First-principles data

## zinc telluride, geometry from r2SCAN plus rVV10 nonlocal correlation
QSGW results
calculated lowest direct bandgap: 3.06 eV
observed: band gap 2.26 eV (bulk)

## empressite (AgTe)
B3LYP results
remark: it relaxed far from the starting structure
calculated lowest direct bandgap: 0.78 eV
observed: band gap 0.73 eV (orthorhombic)

## zero-dimensional perovskite tetracesium lead hexabromide (R-3c)
PBE0 results
calculated lowest direct bandgap: 5.49 eV
observed: optical gap 3.9 eV (Pb2+ A-band transition energy)

## Bi<sub>4</sub>GeTe<sub>7</sub> (P-3m1), geometry from r2SCAN plus rVV10 nonlocal correlation
r2SCANh results
calculated lowest direct bandgap: 1.12 eV
observed: band gap 0.22 eV (0 K, intrinsic conductivity against temperature)

## YbFe<sub>2</sub>O<sub>4</sub> (R-3m)
HSE06+D3 results
remark: D3 may have made this false
calculated lowest direct bandgap: 1.63 eV
observed: YbFe2O4 (rhombohedral layered RFe2O4, R-3m): smallest direct gap 1.4 eV (film, 300 K, optical absorption)

## alpha-K<sub>2</sub>Hg<sub>3</sub>Sn<sub>2</sub>S<sub>8</sub>, geometry from r2SCAN plus rVV10 nonlocal correlation
CAM-B3LYP results
calculated lowest direct bandgap: 5.56 eV

## Na<sub>2</sub>ZnSn<sub>2</sub>S<sub>6</sub> (Fdd2), geometry from r2SCAN plus rVV10 nonlocal correlation
r2SCAN with spin-orbit coupling results
calculated lowest direct bandgap: 2.21 eV
observed: band gap 2.71 eV (orthorhombic)

## SrMgSnSe4 (Fdd2), on the r2SCAN+rVV10 structure
TASK results
calculated lowest direct bandgap: 2.96 eV

## CsHoZnTe<sub>3</sub> (Cmcm)
revPBE results
remark: 4f levels left out
calculated lowest direct bandgap: 1.51 eV
observed: band gap 2.12 eV (approximate value)

## PbF2 (Fm-3m)
vdW-DF-cx results
calculated lowest direct bandgap: 4.58 eV
observed: band gap 5.0 eV (CaF2 type, approximate)

## NaInTe<sub>2</sub> (I4/mcm)
HSE06, corrected for spin-orbit coupling results
calculated lowest direct bandgap: 1.57 eV

## 1:2 ordered perovskite barium magnesium tantalate
HSE06 results
calculated lowest direct bandgap: 5.10 eV